Compound	Space group	System	lab value	Theory	Remark	Result
wurtzite-stannite MgCu$_{2}$SiS$_{4}$	-	-	a = 7.563, b = 6.448, c = 6.179 Å (293 K, diffraction, on the paper's own axes)	HSE06	-	lattice constant a 7.570 Å; unit-cell edge length b 6.470 Å; unit-cell parameter c 6.198 Å
ZnIn$_{6}$SiN$_{8}$	No. 111	substitutional Sb on the Si site, 1 out of 4	-	r2SCAN	-	lattice constant a 4.870 Å; unit-cell parameter c 9.733 Å; average distance from the dopant site to its 4 nearest neighbors 2.030 Å; per-atom volume change ΔV/V$_{0}$ 1.954 %
Ta$_{6}$Mo	No. 139	substitutional Nb on the Ta site (site 2 of 3), 1 out of 30	-	r2SCAN	-	lattice constant a 3.269 Å; unit-cell parameter c 23.11 Å; average distance from the dopant site to its 8 nearest neighbors 2.835 Å; per-atom volume change ΔV/V$_{0}$ 0.002 %
24R-SiC	-	substitutional Cu on the Si site (site 5 of 8), with 3.12% copper	-	r2SCAN	-	lattice constant a 3.082 Å; unit-cell parameter c 60.56 Å; average distance from the dopant site to its 4 nearest neighbors 2.003 Å; per-atom volume change ΔV/V$_{0}$ 0.419 %
Al$_{2}$Te$_{2}$ClI	No. 8	substitutional Ti on the Al site (next to 1 Cl), 1 out of 12	-	r2SCAN+D3(BJ)	-	lattice constant a 15.60 Å; unit-cell edge length b 4.097 Å; unit-cell parameter c 6.491 Å; average nearest-neighbor distance at the doped site 2.215 Å; per-atom volume change ΔV/V$_{0}$ -0.528 %
Ba2Mg6Sn3	P31m	Mn substituting for Mg (7-fold site), 1 in 18	-	r2SCAN	-	lattice constant a 8.811 Å; unit-cell parameter c 4.833 Å; average distance from the dopant site to its 7 nearest neighbors 3.108 Å; per-atom volume change ΔV/V$_{0}$ -0.713 %
GaAlSb$_{2}$	No. 122	substitutional B on the Al site, 1 out of 10	-	r2SCAN	-	lattice constant a 6.106 Å; unit-cell parameter c 12.23 Å; average distance from the dopant site to its 4 nearest neighbors 2.359 Å; per-atom volume change ΔV/V$_{0}$ -2.277 %
Cs$_{3}$PSe$_{3}$	No. 160	-	-	HSE06	-	lattice constant a 11.45 Å; unit-cell parameter c 7.220 Å; mass density 4.054 g/cm^3; mean nearest-neighbour distance 2.843 Å; mean nearest-neighbour distance of Se 2.267 Å
Al4CO4	Cmc21	Te substituting for Al (site 3 of 3), 1 in 24	-	HSE06	-	lattice constant a 5.780 Å; unit-cell edge length b 8.538 Å; unit-cell parameter c 9.158 Å; average distance from the dopant site to its 4 nearest neighbors 2.230 Å; per-atom volume change ΔV/V$_{0}$ 1.292 %
PbCd2ZnSe4	Cm	Cu substituting for Zn, 1 in 4	-	r2SCAN	-	lattice constant a 15.45 Å; unit-cell edge length b 4.254 Å; unit-cell parameter c 8.050 Å; average distance from the dopant site to its 4 nearest neighbors 2.420 Å; per-atom volume change ΔV/V$_{0}$ -0.908 %
Fe$_{7}$Ir	No. 123	substitutional Ru on the Ir site, 1 out of 4	-	PBEsol	-	lattice constant a 4.024 Å; unit-cell parameter c 5.696 Å; average distance from the dopant site to its 8 nearest neighbors 2.478 Å; per-atom volume change ΔV/V$_{0}$ -0.404 %
Fe6CoPd	R-3m	Mn substituting for Fe (next to 1 Co, 10 Fe and 3 Pd), 1 in 24	-	PBEsol	-	lattice constant a 4.047 Å; unit-cell parameter c 19.90 Å; average distance from the dopant site to its 14 nearest neighbors 2.678 Å; per-atom volume change ΔV/V$_{0}$ 0.268 %
MoPt2-type WPt$_{2}$	-	substitutional In on the Pt site, with 5.56% indium	-	r2SCAN	-	lattice constant a 2.778 Å; unit-cell edge length b 3.987 Å; unit-cell parameter c 8.313 Å; average distance from the dopant site to its 12 nearest neighbors 2.826 Å; per-atom volume change ΔV/V$_{0}$ 1.158 %
VNiP	P-62m	-	-	r2SCAN	-	lattice constant a 5.798 Å; unit-cell parameter c 3.542 Å
Ba2In3Bi2	-	(100) film, about 12 Å thick (on the ordered crystal's own axes)	-	PBEsol	-	lattice constant a 5.276 Å; unit-cell edge length b 7.550 Å; mean nearest-neighbour distance 3.167 Å; height difference Δz between the highest and lowest atoms 9.580 Å
HfZr$_{2}$NbN$_{4}$	No. 10	substitutional Cl on the N site (next to 2 Hf, 1 Nb and 3 Zr), 1 out of 16	-	r2SCAN	-	lattice constant a 5.597 Å; unit-cell edge length b 3.244 Å; unit-cell parameter c 5.627 Å; average distance from the dopant site to its 6 nearest neighbors 2.526 Å; per-atom volume change ΔV/V$_{0}$ 3.505 %
Li-aegirine (LiFeSi$_{2}$O$_{6}$)	No. 15	-	a = 9.664, b = 8.66, c = 5.293 Å (powder, 295 K, X-ray diffraction, on the paper's own axes)	HSE06	not the ground state	lattice constant a 9.710 Å; unit-cell edge length b 8.722 Å; unit-cell parameter c 5.305 Å
CrIr$_{3}$	No. 221	-	a = 3.801 Å (α', ordered Cu3Au type)	r2SCAN	-	lattice constant a 3.806 Å; mass density 18.93 g/cm^3; mean nearest-neighbour distance 2.691 Å; shortest interatomic distance d$_{min}$ 2.691 Å
Sc$_{3}$Pt$_{2}$Ag$_{3}$	No. 189	-	-	r2SCAN	-	lattice constant a 7.297 Å; unit-cell parameter c 3.270 Å; mass density 9.344 g/cm^3; mean nearest-neighbour distance 2.770 Å; avg. distance from Sc to its 12 NNs 3.006 Å
PdAu$_{9}$Ag$_{2}$	No. 123	substitutional Ga on the Au site (site 3 of 4), 1 out of 36	-	r2SCAN	-	lattice constant a 4.097 Å; unit-cell parameter c 12.30 Å; average distance from the dopant site to its 12 nearest neighbors 2.882 Å; per-atom volume change ΔV/V$_{0}$ -0.238 %
chalcopyrite CuGaTe$_{2}$	No. 122	substitutional Co on the Cu site, 1 out of 8	-	r2SCAN	-	lattice constant a 6.041 Å; unit-cell parameter c 11.99 Å; average distance from the dopant site to its 4 nearest neighbors 2.537 Å; per-atom volume change ΔV/V$_{0}$ 0.053 %
WPt$_{6}$Ni	No. 123	-	-	r2SCAN	-	lattice constant a 3.922 Å; unit-cell parameter c 7.700 Å
Hf$_{2}$Au$_{3}$	No. 129	-	-	r2SCAN	-	lattice constant a 3.526 Å; unit-cell parameter c 15.05 Å; mass density 16.82 g/cm^3; mean nearest-neighbour distance 2.874 Å; shortest interatomic distance d$_{min}$ 2.869 Å
Pd$_{5}$Au$_{4}$Ag$_{2}$	No. 2	substitutional Li on the Ag site, 1 out of 6	-	r2SCAN	-	lattice constant a 4.903 Å; unit-cell edge length b 4.932 Å; unit-cell parameter c 7.475 Å; average distance from the dopant site to its 12 nearest neighbors 2.810 Å; per-atom volume change ΔV/V$_{0}$ -0.712 %